At the GGA-PBEsol level, LuInW2O8 (P-3m1) (on the lattice of ScInW2O8) shows a calculated smallest direct gap of 3.423 eV. According to GFN1-xTB (tight binding), α-Si3N4 (P31c) has a volume of 11 Å³/atom. Measurements on it find a volume of 10.49 Å³/atom (diffraction). At the r2SCAN+SOC level, the Hf-Nb compound HfNb4 (R-3m, #166) (lattice fixed to that of TiNb4) shows a density of states within about 0.2 eV of the Fermi level of 1.282 states/eV per atom. At the PBEsol+DMFT level, Ti2Se (P63/mmc) (on the lattice of Hf2Se) shows a largest lasting moment of a d shell in the paramagnet of 0.202 μB, a largest instantaneous moment of a d shell of 1.663 μB and a mass enhancement of the quasiparticles of 1.303.